Computed values

compound & space group & system & method & volume per atom [Å^3/atom] & measured \\
\hline
Pb2ZrTiO6 & Pmm2 & +1.5% biaxial strain in the (001) plane & MACE-MPA-0 (machine-learned potential) & 14.5 & - \\
orthorhombic BaSi₂ & Pnma & +1.5% biaxial strain parallel to (010) & PET-OMAD-S+D3(BJ) (machine-learned potential) & 26.8 & unstrained BaSi2 (Pnma): volume 29.03 Å³/atom (diffraction) \\
AgRh2CoAl4 & R-3m & - & r²SCAN & 13.5 & - \\
ZrPt2Se6 & P-31m & - & rev-vdW-DF2 & 24.0 & - \\